## Sr6TeSe2S3 [C2/m, No. 12]
r2SCAN+rVV10 results
shear modulus μ: 31.4 GPa
Young modulus: 77.3 GPa
Poisson's ratio σ: 0.23
density: 4.21 g/cm^3
inverse volume compressibility: 47.8 GPa
universal anisotropy: 0.64

## Ca2IrSi3 [Fmmm, No. 69]
r2SCAN results
small-sphere absorption in water over the 400–700 nm range: 18 μm²/μm³
small-sphere absorption in water over the 700–1350 nm range: 5.3 μm²/μm³

## ZnBeTe2 [R3m, No. 160]
r2SCAN+rVV10 results
shear modulus μ: 31.7 GPa
Young modulus: 80.0 GPa
Poisson's ratio σ: 0.26
density: 5.42 g/cm^3
inverse volume compressibility: 55.9 GPa
universal anisotropy: 0.49

## AgICl [C2/m]
r2SCAN+rVV10 results
ε_2^inter(3 eV): 0.54
ε_2^inter(5 eV): 1.6

## LaVO2(IO3)4·H2O [P21, No. 4]
HSE06 results
calculated band gap: 4.30 eV

## PrZnGa [P63/mmc, No. 194]
r2SCAN results
bulk elastic modulus: 71 GPa

## AcFe2I8 [Cm]
r2SCAN+U+rVV10 results
shortest Fe–I bond length: 2.50 Å
shortest Ac–I bond length: 3.19 Å

## Pd8Sn2Bi [C2/m, No. 12]
r2SCAN results
unscreened Drude plasma energy: 5.03 eV
lowest principal unscreened plasma frequency: 4.59 eV
−ε_1/ε_2 at 633 nm: 0.33
solar absorptance at zero transmittance: 36 %
luminous transmittance T_lum for a 10 nm thin film: 30 %
hyperbolic bandwidth: 0.00 eV

## C9H15NOS [P-1, No. 2]
HSE06 results
calculated min. direct gap: 4.69 eV
calculated energy gap including spin-orbit interaction: 4.56 eV

## Ca4MgS5 [Immm, No. 71]
r2SCAN results
shear modulus μ: 43.8 GPa
Young modulus: 107 GPa
Poisson's ratio σ: 0.22
density: 2.60 g/cm^3
inverse volume compressibility: 64.0 GPa
universal anisotropy: 0.13

## Ca2CeWO6 [R-3, No. 148]
r2SCAN+U results
remark: One compound that might be among its lowest competing phases, Ce16O27 (from the Materials Project, space group P1, with 86 atoms in its primitive cell), went uncalculated, so the energy above the hull may be too low
distance to the convex hull: 124 meV atom⁻¹

## Sr3Ca5Mn7FeO24 [Cm]
r2SCAN+U results
net magnetization: 0.18 μB per atom

## C3H4LiN7O [P-1, No. 2]
r2SCAN+rVV10 results
m_e*: 2.10 m_e

## Ti2Co3In [P4/mmm, No. 123]
r2SCAN results
ε_2^inter(3 eV): 28
ε_2^inter(5 eV): 9.5

## Y4GeSbSe2 [P2/m]
r2SCAN+rVV10 results
hyperbolic bandwidth: 0.00 eV
mean imaginary dielectric constant ε₂ due to interband transitions at wavelengths of 800 to 2500 nm: 2.9

## TlAg2IrCl6 [R-3, No. 148]
r2SCAN+rVV10 results
energy separation between the two highest valence bands: 0.04 eV

## huntite-type ErFe3(BO3)4 [R32, No. 155]
r2SCAN+U results
EFG V_zz (Fe): -1.89 ×10²¹ V/m²
asymmetry parameter η of the Fe EFG tensor: 0.41

## Li4RuTcO6 [C2, No. 5], Mössbauer signal from 99Ru nuclei
r2SCAN results
Ru Mössbauer isomer shift with respect to ruthenium metal: -0.33 mm/s
ruthenium nuclear quadrupole coupling e²Qq: 1.24 mm/s
EFG V_zz (Ru): 16.0 ×10²¹ V/m²
asymmetry parameter η of the Ru EFG tensor: 0.11

## BaSrCaMgSi2O8 [P3m1]
r2SCAN results
⟨V_Bader⟩(Ba): 22.4 Å³
⟨V_Bader⟩(Sr): 15.4 Å³
⟨V_Bader⟩(Ca): 12.4 Å³
⟨V_Bader⟩(Mg): 4.4 Å³
⟨V_Bader⟩(Si): 2.8 Å³
⟨V_Bader⟩(O): 14.8 Å³

## ScMnRhPt [F-43m, No. 216]
r2SCAN results
ε_2^inter(3 eV): 10
ε_2^inter(5 eV): 10

## V8Ga4CN3 [P-3m1, No. 164]
r2SCAN results
remark: metallic, and in good metals electrons carry most of the heat
B/G ratio: 1.39
v_l: 6.73 km s⁻¹
shear-wave speed c_s: 4.08 km s⁻¹
average sound speed v_avg: 4.51 km s⁻¹
T_D: 593 K
amorphous limit of the lattice thermal conductivity: 1.6 W/(m K)

## Mn3(SeO3)4 [P-1, No. 2]
r2SCAN+U+rVV10 results
electron occupation of the 3d subshell per manganese atom: 5.0
Mn 3d-band center vs. VBM (occupied states): -3.48 eV
electron occupation of the 4p subshell per selenium atom: 2.1
Se 4p-band center vs. VBM (occupied states): -5.75 eV
electron occupation of the 2p subshell per oxygen atom: 4.9
O 2p-band center vs. VBM (occupied states): -3.84 eV

## MgCoRuP2 [I-4m2, No. 119]
r2SCAN results
lightness in the CIE L*a*b* color space: 77
a* value: 4
CIELAB b*: 17
colour coordinate C* (CIELAB): 17

## KBa2ReO6 [P21/c]
r2SCAN results
electron occupation of the 3p subshell per potassium atom: 5.9
K 3p-band center vs. VBM (occupied states): -11.48 eV
electron occupation of the 5p subshell per barium atom: 5.9
Ba 5p-band center vs. VBM (occupied states): -10.62 eV
electron occupation of the 5d subshell per rhenium atom: 3.8
Re 5d-band center vs. VBM (occupied states): -4.47 eV

## Sr3Bi2 [R-3c, No. 167]
r2SCAN+rVV10 results
formation energy: -1.02 eV per atom

## C8H18N4O3 [C2/c, No. 15]
r2SCAN+rVV10 results
m*_DOS (electrons): 1.4 m_e
effective density of states in the conduction band at 300 K: 4.3e+19 cm⁻³
energy of the next conduction band above the lowest one: 0.03 eV
hole mass: 2.7 m_e
hole DOS effective mass: 4.1 m_e
hole effective density of states (Nv) at 300 K: 2.1e+20 cm⁻³

## C13H14Cl2CoN2 [P21/m]
r2SCAN+rVV10 shifted to the HSE06 gap results
lowest photon energy with direct absorption coefficient α_dir ≥ 1 μm⁻¹: 4.23 eV
calculated optical absorption onset relative to E_g: 0.18 eV
lowest photon energy with direct absorption coefficient α_dir ≥ 10 μm⁻¹: 5.46 eV
direct absorption coefficient at 589 nm: 0.00 per μm
ideal solar cell efficiency η (thickness L = 0.5 μm, direct absorption): 0.0 %

## Ba2In3Sn [Pmm2, No. 25]
r2SCAN results
smallest indium–indium separation d_min: 2.78 Å
shortest In–Sn bond length: 2.84 Å
shortest Ba–In bond length: 3.81 Å
shortest Ba–Sn bond length: 3.82 Å

## V2H [C2/m, No. 12]
r2SCAN results
lightness in the CIE L*a*b* color space: 79
a* value: -1
CIELAB b*: 0.00
colour coordinate C* (CIELAB): 1

## Pb2FePaO8 [Cmmm, No. 65]
r2SCAN results
⟨V_Bader⟩(Pb): 13.9 Å³
⟨V_Bader⟩(Fe): 8.0 Å³
⟨V_Bader⟩(Pa): 15.8 Å³
⟨V_Bader⟩(O): 13.9 Å³

## PdAuBi2 [P-3m1, No. 164]
r2SCAN results
lightness in the CIE L*a*b* color space: 85
a* value: 2
CIELAB b*: 4
colour coordinate C* (CIELAB): 4

## Y5As4Te [Immm, No. 71]
r2SCAN+rVV10 results
ε_2^inter(3 eV): 9.8
ε_2^inter(5 eV): 9.5